[PET-OMat-S (machine-learned potential)] Sr2SnO4 (strontium tin oxide) (Cmce), hafnium replacing tin (Hf(Sn)), 1 in 4: substitution energy = -5.77 eV
[r2SCAN meta-GGA] AsGaIn3Sb3 (R3m), (11-20) face, 4.5 Å film: ionization energy = 5.10 eV
[DFT (PBEsol)] F2HTl, slab cut parallel to the (100) plane, about 9 Å thick (on the ordered crystal's own axes), with Cl for the outermost F: height between the outermost atoms = 8.804 Å, distance from a replaced site to the nearest atom of the rest of the film = 1.684 Å
[DFT (PBEsol)] Ti2InN (R3m), C substituting for N, 1 in 7: substitution energy = 1.68 eV
[r2SCAN+rVV10] Sr3TaAl2O9 (P-3m1), Si substituting for Al, 1 in 6: density of states within about 0.4 eV of the Fermi level = 0.301 states/eV per atom
[HSE06 hybrid DFT] Ag-In-Sn compound Ag3In2Sn2 (C2/m) (remark: doubtful: it includes the strain energy of another functional's geometry): formation energy = 0.04 eV/atom
[BEEF-vdW] Ba-Pd-Ag-In compound Ba2Pd3AgIn4 (C222), thallium replacing indium (Tl(In)) (site 2 of 3), 1 in 12: substitution energy = 0.44 eV
[HISS] YPt2Zn (P4/mmm), neutral Pt-on-Zn antisite, 32-atom cell: density of states within about 0.4 eV of the Fermi level = 0.185 states/eV per atom
[r2SCAN meta-GGA] Hf-Cr-Mn compound Hf2CrMn3 (R-3m), titanium replacing manganese (Ti(Mn)), 1 in 12 (remark: doubtful): substitution energy = 0.31 eV
[vdW-DF-cx] B-type O3Sc2: calculated widest gap near the Fermi level = 3.499 eV, calculated gap between filled and empty levels = 3.499 eV; vs experiment: O3Sc2 (cubic, Ia-3): band gap = 6.0 eV
[r2SCAN meta-GGA] Ti3NbN4 (titanium niobium nitride) (Pm-3m), iron replacing titanium (Fe(Ti)), 1 in 12: density of states within about 0.4 eV of the Fermi level = 0.440 states/eV per atom, spin polarisation near the Fermi level = -6.32 %, largest spin moment on one atom = 3.361 μB
[r2SCAN meta-GGA] As6BGa4In (Pm): formation energy = -0.27 eV/atom
[DFT-LDA] Fe4B3 (iron boride) (C2/c) (remark: doubtful: it includes the strain energy of another functional's geometry): formation energy = -0.37 eV/atom
[HSE06 hybrid DFT] chalcopyrite BCuS2, nickel replacing boron (Ni(B)), 1 in 10: calculated widest gap near the Fermi level = 1.641 eV, calculated gap between filled and empty levels = 0.204 eV, net spin moment of the cell = 3 μB, largest spin moment on one atom = 1.440 μB; vs experiment: undoped BCuS2 (I-42d): band gap = 3.61 eV (powder, UV-Vis diffuse reflectance)
[r2SCAN meta-GGA] Lu-Sc-Ni-Ga compound LuScNi2Ga4 (Amm2): density of states within about 0.4 eV of the Fermi level = 0.375 states/eV per atom, shear modulus (Hill average) = 67.48 GPa, Young's modulus (Hill average) = 169.3 GPa, energy of mixing from ScNiGa2 and LuNiGa2 in the Cmcm structure = 2.783 meV/atom, Poisson's ratio (Hill average) = 0.255, longitudinal speed of sound in a polycrystal = 5.028 km/s
[HSEsol] Nb-Ni compound NbNi2 (Cmcm), (100) face, 7.8 Å film: calculated band gap = 0.00 eV